crystal, symmetry, system, theory, remark, volume [Å³ per atom], expt.
AlNi2PtSc4, R-3m, -, GGA-PBEsol, -, 16.8, -
Au2Mo, Cmcm, -, PET-OMat-S (machine-learned potential), -, 16.9, -
C5H7N11O6, P-1, at 1 GPa, HSE06+D3(BJ), doubtful: the cell isn't fully relaxed, 9.5, "C5H7N11O6 (P-1) at ambient pressure: volume = 9.97 Å³/atom (150 K, diffraction)"
MoZr2Ge6, C222, -, r²SCAN+SOC, -, 17.0, -
C26H12Br4GaS14, P21/m, -1.6% biaxial strain in the (001) plane, HSE06+D3(BJ), -, 15.3, "unstrained C26H12Br4GaS14 (P21/m): volume = 16.26 Å³/atom (298 K, diffraction)"
As4SO7, P-1, -, HSE06+D3, -, 17.5, -
WSSe, Pm, -, PET-MAD-S 1.6+D3(BJ) (machine-learned potential), -, 19.4, -
brownmillerite-type In2Sr2O5, -, -1.6% biaxial strain in the (100) plane, r2SCAN meta-GGA, -, 15.5, unstrained In2Sr2O5 (Ima2): volume = 15.46 Å³/atom (diffraction)
Sn3P2Se6, P-3, -, r2SCAN meta-GGA, -, 27.6, -
Ti2PtSe6, C2/m, at 3 GPa, rVV10, -, 21.6, -
C6NH6Br3, P21/m, -, r²SCAN+D3(BJ), -, 13.7, "volume = 14.00 Å³/atom (133 K, diffraction)"
GaHf2C, R3m, at 6 GPa, PET-OMat-S (machine-learned potential), -, 15.8, -